Simulation summary

Formula & Space group & System & experimental value & Theory & Remark & Result \\
\hline
Ta2V3W & R-3m, No. 166 & (11-20) in-plane biaxial strain of +2% & - & r2SCAN+D3(BJ)-ATM & - & average volume per atom 15.7 A^3/atom \\
Li2ZnGeSe4 & I-42m, No. 121 & same cell size and shape as Li2ZnGeS4 & unstrained Li2ZnGeSe4 (monoclinic, Pc): band gap 2.5 eV (approximate value) & HSE & - & calculated Eg 2.59 eV \\
Ta4VMn5 & P4/mmm, No. 123 & - & - & HSE & - & elastic modulus C33 532.9 GPa; elastic modulus C44 123.4 GPa; ν (Hill average) 0.250; polycrystalline P-wave velocity 5.995 km s⁻¹; transverse wave speed cT in a polycrystalline solid 3.461 km s⁻¹; ΘD (elastic) 478.9 K \\
ordered Hf0.5Zr0.5VSe4 & P2/m, No. 10 & pressure: 2 GPa & - & r2SCAN+D3(BJ) & - & total magnetic moment per atom 0.19 Bohr magnetons per atom \\
Pt3O8 & R-3, No. 148 & - & - & GGA-PBEsol & - & average volume per atom 10.5 A^3/atom \\
ordered Mg0.5Cd0.5MnTe2 & R3m, No. 160 & - & - & GGA-PBEsol & not the ground state; doubtful: the gap is so narrow that the bands may be crossed or inverted & calculated Eg 0.13 eV \\
ordered Pb3Ge2Se2Te0.5S2.5 & Pm, No. 6 & - & - & GGA-PBEsol & - & E_f -0.39 eV per atom \\
Ni2CuGa & P4/mmm, No. 123 & - & - & WC & - & DOS near EF (about ±0.2 eV) 0.294 states/eV per atom \\
Cr3NbHf2N6 & P3m1, No. 156 & pressure: 5 GPa & - & SevenNet-0 (machine-learned potential) & - & average volume per atom 10.0 A^3/atom \\
CSe2 & Pa-3 & at 0.5 GPa & - & HSE & - & calculated min. direct gap 3.179 eV; hole effective mass (harmonic mean over directions) 1.005 m0 \\
Ni3AgCu2 & P3m1, No. 156 & - & - & PBEsol+DMFT & - & highest long-lived on-site d-electron moment in the paramagnetic (PM) phase 0.346 Bohr magnetons; maximum short-time (τ = 0) d-shell moment 1.020 Bohr magnetons; mass enhancement factor 2.393 \\
Pt4GeTe5 & R-3m & +2.4% biaxial strain in the (11-20) plane, other dimensions held & - & GGA-PBEsol & - & DOS near EF (about ±0.2 eV) 0.499 states/eV per atom; E(ε) − E(0) 17.76 meV atom⁻¹; average in-plane stress (σxx + σyy)/2 (tensile > 0) 5.105 GPa \\
Ti3WCu2 & P4/mmm, No. 123 & - & - & GGA-PBEsol & - & E_f -0.05 eV per atom \\
NaTlZn2P2 & P-3m1 & - & - & GGA-PBEsol & - & lowest zone-centre optic mode frequency (negative when imaginary) 40.56 cm⁻¹ \\
Nb3Ta2Mo4 & P-3m1, No. 164 & - & - & GGA-PBEsol & - & lowest zone-centre optic mode frequency (negative when imaginary) 108.2 cm⁻¹ \\
Cs2KVCl6 & Fm-3m, No. 225 & - & - & PBEsol+SOC & doubtful: the average over energy may be far from the value at the Fermi level itself, and can even change the other way & DOS near EF (about ±0.2 eV) 0.780 states/eV per atom \\
KBiHf2O6 & R3, No. 146 & - & - & r²SCAN & doubtful: two programs disagree under PBEsol & ν (Hill average) 0.221; polycrystalline P-wave velocity 5.096 km s⁻¹ \\
ScGe2SbTe5 & P3m1, No. 156 & pressure: 1 GPa & - & r2SCAN0 & doubtful & calculated Eg 1.13 eV \\
Pd2PtCd2S8 & C2/m, No. 12 & - & - & r²SCAN & - & crystal density 5.536 g/cc; nearest-neighbor distance averaged over all atoms 2.409 angstrom; length of lattice vector a 12.13 angstrom; b lattice parameter 7.218 angstrom; unit cell dimension c 6.249 angstrom; lattice parameter β (conventional cell) 102.8 ° \\
MnBi2AlO6 & R3 & - & - & GGA-PBEsol & - & DOS near EF (about ±0.2 eV) 0.306 states/eV per atom; spin polarisation in the vicinity of the Fermi level 100 %; maximum local spin moment 3.342 Bohr magnetons \\
B20 CrGe & P2_13, No. 198 & pressure: 6 GPa & - & TASK & - & total magnetic moment per atom 0.97 Bohr magnetons per atom \\
MoPt3 & Pm-3m, No. 221 & - & - & r²SCAN & - & ΘD (elastic) 328.0 K \\
TiWS3Se & P3m1, No. 156 & - & - & r2SCAN+D3(BJ) & - & bulk modulus B 54 GPa \\
SiH4 & I-43m, No. 217 & - & - & PET-OMat-S+D3(BJ) (machine-learned potential) & - & average volume per atom 12.5 A^3/atom \\
ordered CoIr2Ga0.5Al0.5 & P4/mmm, No. 123 & - & - & r2SCAN+rVV10 & - & total magnetic moment per atom 0.73 Bohr magnetons per atom \\
Ti2ReS3Se3 & Cm, No. 8 & same cell size and shape as Hf2ReS3Se3 & - & r2SCAN+rVV10 & - & calculated Eg 0.00 eV \\
C20H19NO4 & P-1, No. 2 & - & - & rVV10 & doubtful & me* 8.59 m0 \\
β-CuCNS & P6_3mc, No. 186 & under uniaxial strain of -3% in the [11-20] direction & unstrained CuCNS (P63mc): band gap 3.6 eV & HSE & - & calculated Eg 3.40 eV \\
FeCoPt2Ni2 & P-6m2, No. 187 & pressure: 6 GPa & - & r²SCAN & - & average volume per atom 12.3 A^3/atom \\
YGe3 & Cmcm, No. 63 & - & - & SevenNet-l3i5 (machine-learned potential) & - & average volume per atom 21.0 A^3/atom \\
PbSi4O9 & C2, No. 5 & - & - & r²SCAN & - & calculated Eg 3.81 eV \\
RhGe2 & Fm-3m, No. 225 & - & - & vdW-DF3-opt2 & - & lowest zone-centre optic mode frequency (negative when imaginary) 162.6 cm⁻¹ \\